crystal & symmetry & system & experiment & method & remark & result \\
\hline
AlInNi2Pt2Ti2 & P-4m2, No. 115 & -1% [001] uniaxial strain & - & SevenNet-0 (machine-learned potential) & - & strain energy Es 0.171 meV/atom; uniaxial stress (tension positive) -0.368 GPa \\
HfTiO4 (hafnium titanate) & I4_1md, No. 109 & +3.6% [001] uniaxial strain & - & PET-OMat-S+D3(BJ) (machine-learned potential) & - & lowest optical-branch frequency at the BZ center (negative for an imaginary mode) -51.76 cm-1 \\
Sc2AlN3 (scandium aluminum nitride) & P-3m1, No. 164 & - & - & PBEsol & - & single-crystal elastic constant C33 482.7 GPa; single-crystal elastic constant C44 146.5 GPa; Voigt-Reuss-Hill Poisson ratio ν_VRH 0.217; polycrystalline P-wave velocity 10.05 km s⁻¹; vt (polycrystal) 6.042 km s⁻¹; Debye temperature ΘD from the average sound velocity 916.4 K \\
BaP (barium phosphide) & P-6m2, No. 187 & - & - & r2SCAN & - & crystallographic density Dx 4.131 g/cm3; average distance from each atom to its closest neighbor 2.823 Å; unit-cell parameter a 5.081 Å; c-axis lattice parameter 6.052 Å; ⟨dNN⟩ (Ba site, 6-fold coordination) 3.315 Å \\
Ge3S4Se2 & P3m1, No. 156 & - & - & r2SCAN+D3(BJ) & - & lowest optical-branch frequency at the BZ center (negative for an imaginary mode) 22.30 cm-1 \\
CuGeAsTe & R3m, No. 160 & - & - & r2SCAN+D3(BJ)-ATM & - & E_form 0.0 eV atom⁻¹ \\
Ta2Li & P21/m & - & - & rev-vdW-DF2 & - & mean density of states in a window of roughly ±0.2 eV centred on EF 1.067 states/eV per atom \\
intermetallic Ta3Co4Rh & Cmmm, No. 65 & - & - & SevenNet-0 (machine-learned potential) & doubtful: the cell and its end members may not have kept one structure & excess enthalpy over a mechanical mixture of Cmmm Ta3Rh5 and Cmmm Ta3Co5 24.53 meV/atom \\
intermetallic Hf2AgNi & Amm2, No. 38 & - & - & SevenNet-0 (machine-learned potential) & - & shear modulus (VRH average) 25.87 GPa; polycrystalline Young's modulus (Hill) 72.69 GPa; Voigt-Reuss-Hill Poisson ratio ν_VRH 0.405; polycrystalline P-wave velocity 3.676 km s⁻¹; vt (polycrystal) 1.470 km s⁻¹; Debye temperature ΘD from the average sound velocity 188.7 K \\
intermetallic Zr4Ta4AgAu3 & I4mm, No. 107 & - & - & SOGGA & - & E_form -0.3 eV atom⁻¹ \\
Pb4SSe2Te & R3m, No. 160 & - & - & HISS+SOC & - & computed energy gap 0.3 eV \\
intermetallic BaZnGa & P-6m2, No. 187 & - & - & HISS & - & mean density of states in a window of roughly ±0.2 eV centred on EF 0.736 states/eV per atom; mean magnitude of the group velocity on the Fermi surface 4.399 10⁵ m/s; shear modulus (VRH average) 11.68 GPa; polycrystalline Young's modulus (Hill) 31.41 GPa; single-crystal elastic constant C11 49.27 GPa; single-crystal elastic constant C12 34.48 GPa \\
Ba2In2O5 (barium indium oxide) & C2/m, No. 12 & - & Ba2In2O5 (Ima2): optical gap 2.94 eV (at an unstated temperature, by diffuse reflectance spectroscopy, on a polycrystal) & HSE06 & - & computed direct band gap 3.280 eV \\
SrMnSn & P4/nmm & on the lattice of BaMnSn & - & r2SCAN & - & net magnetic moment μ 0.0 μB per atom \\
Al2GaPAs2 & P3m1, No. 156 & (0001) biaxial strain, ε = +2.4% & - & PBEsol on HSE06 bands + SOC & - & isotropically averaged electron mobility μe at 300 K 1770 cm² V⁻¹ s⁻¹; mean electron mobility in the plane of strain at 300 K 2169 cm² V⁻¹ s⁻¹; electron drift mobility at 300 K, perpendicular to the strain plane 972.7 cm² V⁻¹ s⁻¹; one-third of the trace of the hole mobility tensor at 300 K 243.5 cm² V⁻¹ s⁻¹; in-plane averaged hole mobility μh (strained plane, T = 300 K) 152.1 cm² V⁻¹ s⁻¹; mobility of holes along the normal to the strained plane at T = 300 K 426.3 cm² V⁻¹ s⁻¹ \\
Hf2S & P-3m1 & - & - & r2SCAN & - & mean density of states in a window of roughly ±0.2 eV centred on EF 0.246 states/eV per atom; mean magnitude of the group velocity on the Fermi surface 5.444 10⁵ m/s; isotropically averaged Drude plasma energy 3.505 eV; ωp (basal plane) 3.032 eV; ħω_p,c 4.297 eV; product of resistivity and electron mean free path, averaged over directions 26.20 10⁻¹⁶ Ω m² \\
Nb2Ta2CN3 & Amm2, No. 38 & - & - & BEEF-vdW & - & mean density of states in a window of roughly ±0.2 eV centred on EF 0.419 states/eV per atom \\
ScRuCoP2 (scandium ruthenium cobalt phosphide) & I-4m2, No. 119 & - & - & PBEsol & - & single-crystal elastic constant C33 350.6 GPa; single-crystal elastic constant C44 82.54 GPa; isotropically averaged Drude plasma energy 4.287 eV; ωp (basal plane) 3.698 eV; ħω_p,c 5.271 eV; product of resistivity and electron mean free path, averaged over directions 13.00 10⁻¹⁶ Ω m² \\
InPO2S2 & P1, No. 1 & - & - & PBEsol & - & volume 21 Å³/atom \\
AlB2-type ZrB2 & P6/mmm & - & resistivity 9.2 μΩ cm (hexagonal) & PBEsol & doubtful: two programs disagree under PBEsol & c-axis ρe-ph at 300 K 5.624 uOhm cm \\
intermetallic TaW5 & Cmmm, No. 65 & ε = -3.6% along [001], all other strain components zero & - & r2SCAN & - & average distance from each atom to its closest neighbor 2.685 Å; min. Ta–1NN distance 2.702 Å; longest Ta–neighbour distance in the first coordination sphere 2.770 Å \\
intermetallic BaPdAgIn & R3m, No. 160 & - & - & PBEsol & without LO-TO splitting & highest optical phonon frequency at Γ 170 cm-1 \\
AlNbO4 (aluminium niobate) & I4_1md, No. 109 & - & - & PBEsol & - & incompressibility 220 GPa \\
AlGaInYSb4 & Pm, No. 6 & - & - & r2SCAN & - & volume 34 Å³/atom \\
Ge3SnO8 & P2/m & - & - & PBEsol & without LO-TO splitting & highest optical phonon frequency at Γ 794 cm-1 \\
TaAs2 (tantalum diarsenide) & P-1, No. 2 & - & - & SCAN+rVV10 & - & volume 18 Å³/atom \\
rhombohedral graphite (carbon) & - & -1% [11-20] uniaxial strain & unstrained C (diamond, Fd-3m): highest zone-centre phonon 1332 cm⁻¹ (single crystal, Raman) & r2SCAN+rVV10 & without LO-TO splitting & highest optical phonon frequency at Γ 1624 cm-1 \\
Te4Sb3AsI4 & Cm, No. 8 & - & - & LDA & - & directionally averaged hole effective mass (harmonic mean) 0.573 m_0 \\
cubic SrF2 & Fm-3m & started as fluorite & a = 5.8 Å (300 K), density 4.24 g/cm³ (theoretical full density) & r2SCAN & - & unit-cell parameter a 5.791 Å; crystallographic density Dx 4.297 g/cm3; average distance from each atom to its closest neighbor 2.507 Å; minimum nearest-neighbour distance for Sr 2.507 Å \\
LaTi2Zn4 & I4/mmm & - & - & PBEsol & without LO-TO splitting & highest optical phonon frequency at Γ 286 cm-1 \\
intermetallic BaNiSn3 & I4mm, No. 107 & (001) biaxial strain, ε = -2% & - & PET-OMAD-S (machine-learned potential) & - & strain energy Es 6.244 meV/atom; average in-plane stress (σxx + σyy)/2 (tensile > 0) -2.109 GPa \\
SrBaSe2O6 & R-3, No. 148 & +0.5% [1-100] uniaxial strain & - & r2SCANh & - & computed energy gap 5.5 eV \\